formula, symmetry, case, functional, remark, result, experiment
ordered GaP0.2Sb0.8, No. 82, -, PET-MAD-S 1.6 (machine-learned potential), -, modulus of rigidity (Hill average) 34.28 GPa; polycrystalline Young's modulus (Hill) 84.71 GPa; C11 91.75 GPa; C12 30.33 GPa; C13 37.89 GPa; C33 84.39 GPa, -
cubic barium metastannate, -, -, PET-OMat-S (machine-learned potential), -, atomic volume 14.7 Å³ per atom, volume 13.87 Å³/atom (diffraction)
GeBiGa3Te7, No. 156, +1.5% biaxial strain in the (0001) plane, rVV10, "doubtful: the average over energy may be far from the value at the Fermi level itself, and can even change the other way", density of electronic states g(E) within roughly 0.4 eV on either side of the Fermi level 0.477 states/eV per atom, -
2H-indium monoarsenide, -, -, PBEsol+D3(BJ), -, atomic volume 27.2 Å³ per atom, InAs (F-43m): volume 27.79 Å³/atom (diffraction)
tungsten cobalt nickel silicide W2CoNiSi8, No. 10, -, PET-OMat-S (machine-learned potential), -, ΔHf -0.12 eV per atom, -
ordered BeI1.25Br0.75, No. 1, -, HSE06@PBE, -, calculated band gap Eg 5.32 eV, -
ScVBr6, P-31m, -2% uniaxial strain along [1-100], rVV10, -, atomic volume 29.1 Å³ per atom, -
B2NP, No. 115, -, PBE+D3(BJ), -, atomic volume 8.6 Å³ per atom, -